Calculated properties

According to SevenNet-0 (machine-learned potential), cubic TiCu₂Ni (#216) has a volume per atom of 12.7 Å³/atom.
At the PET-OMAD-S (machine-learned potential) level, Ga2Te3 (Cc) shows a volume per atom of 30.4 Å³/atom.
At the DFT (PBE) level, cubic Al (#225) (-2.4% biaxial strain in the (110) plane) shows a volume per atom of 16.2 Å³/atom. In the lab, unstrained Al (Fm-3m) shows a volume of 16.60 Å³/atom (diffraction).
According to SevenNet-l3i5 (machine-learned potential), rhombohedral ordered LiTa₀.₅Nb₀.₅O₃ (#148) has a volume per atom of 11.0 Å³/atom.